DFT results

## Y3P2Bi (P-3m1), at 4 GPa
WC results
density of states within about 0.4 eV of the Fermi level: 0.258 states/eV per atom

## Ba5Bi2OSe (P4/mmm, No. 123)
SevenNet-0+D3(BJ) (machine-learned potential) results
bulk modulus: 31 GPa

## Rh-Pt-In-Sn compound Rh2Pt4In7Sn (Pm, No. 6), +1.6% strain along the [100] axis, no transverse cell relaxation
DFT-r2SCAN results
density of states within about 0.4 eV of the Fermi level: 0.486 states/eV per atom
energy relative to the unstrained cell: 2.031 meV/atom
uniaxial stress, positive in tension: 1.916 GPa

## Ni-Au-Sn compound Ni5Au2Sn (I4/mmm, No. 139)
SevenNet-0 (machine-learned potential) results
bulk modulus: 147 GPa

## MgZnC (F-43m)
DFT-PBEsol results
volume: 12.0 Å³/atom

## ordered Ga0.2Al0.8Sb (I-4m2, No. 119)
DFT-PBEsol results
hole mass (harmonic mean over directions): 0.144 m_e
shear modulus (Hill average): 29.28 GPa
Young's modulus (Hill average): 74.28 GPa
elastic constant C11: 97.89 GPa
elastic constant C12: 22.75 GPa

## gallium aluminum carbide GaAl2C (P6_3/mmc, No. 194)
DFT-r2SCAN results
lattice constant a: 3.051 Å
lattice constant c: 13.21 Å
density: 4.233 g/cm³
mean distance to the nearest neighbour: 2.250 Å

## LiMgLa2Ir2Si4 (C222, No. 21)
r²SCAN+rVV10 results
density of states within about 0.2 eV of the Fermi level: 0.561 states/eV per atom

## magnesium scandium tantalum oxide Mg2ScTaO6 (R3, No. 146)
DFT (LDA) results
remark: doubtful: it includes the strain energy of another functional's geometry
formation energy: -3.35 eV/atom

## Sr-Rh-Fe-Sn compound Sr2RhFeSn2 (P-4m2, No. 115)
SevenNet-0 (machine-learned potential) results
remark: not the ground state
lowest optical phonon at the zone centre (negative if imaginary): -42.44 cm⁻¹

## cadmium tin zinc telluride Cd2SnZn2Te5 (Cc, No. 9)
WC results
remark: doubtful: it includes the strain energy of another functional's geometry
energy relative to the Imm2 order: -9.632 meV/atom

## Pd3S (Cmcm), +2% biaxial strain in the (010) plane, other dimensions held
DFT-HSE06 results
calculated band gap: 0.00 eV

## ScNbF8 (Amm2)
PET-MAD-S 1.6+D3(BJ) (machine-learned potential) results
volume: 11.8 Å³/atom

## ordered Ge0.25Si0.75 (Pmmn, No. 59)
DFT-PBEsol results
volume: 20.8 Å³/atom

## Ti-Ru-Rh-In compound TiRuRhIn (F-43m, No. 216)
PET-OMat-S (machine-learned potential) results
lowest optical phonon at the zone centre (negative if imaginary): 190.5 cm⁻¹

## W-Os compound W6Os7 (R-3m, No. 166)
PET-OMat-S (machine-learned potential) results
elastic constant C44: 69.23 GPa
Poisson's ratio (Hill average): 0.363
longitudinal speed of sound in a polycrystal: 4.774 km/s
transverse speed of sound in a polycrystal: 2.217 km/s
elastic Debye temperature: 297.1 K

## Fe-Co-Ni compound FeCo3Ni3 (Cm, No. 8)
DFT-HSE06 results
calculated band gap: 0.00 eV

## stannite-type Cu2HgSiTe4, [100] axis strained uniaxially by -1%
r²SCAN50 results
calculated smallest direct gap: 2.993 eV

## Nb3MoAs6 (Cm), at 9 GPa
DFT-PBEsol results
density of states within about 0.2 eV of the Fermi level: 0.312 states/eV per atom

## PuAl3 (Pm-3m)
PBEsol+SOC results
density of states within about 0.4 eV of the Fermi level: 1.084 states/eV per atom
largest spin moment on one atom: 4.692 μB
largest orbital moment on one atom, in size: 1.924 μB

## Ti-Ni compound TiNi3 (Pmmn, No. 59), P = 10 GPa
PET-MAD-S 1.6 (machine-learned potential) results
volume: 11.0 Å³/atom
lab value: TiNi3 (P63/mmc) at ambient pressure: volume 11.67 Å³/atom (diffraction)

## Fe-In-Ga-Al compound Fe6InGa3Al2 (Cm, No. 8)
MS0 results
net magnetic moment: 0.90 μB/atom

## Pt-Co-Al compound PtCo3Al4 (P4/mmm, No. 123)
MACE-MPA-0 (machine-learned potential) results
shear modulus (Hill average): 81.22 GPa
Young's modulus (Hill average): 213.6 GPa
elastic constant C11: 279.3 GPa
elastic constant C12: 137.1 GPa
elastic constant C13: 167.7 GPa
elastic constant C33: 232.0 GPa

## Ru-Ti-Al compound RuTi3Al4 (P4/mmm, No. 123), constrained to the RuCu3Al4 lattice
DFT (LDA) results
calculated band gap: 0.00 eV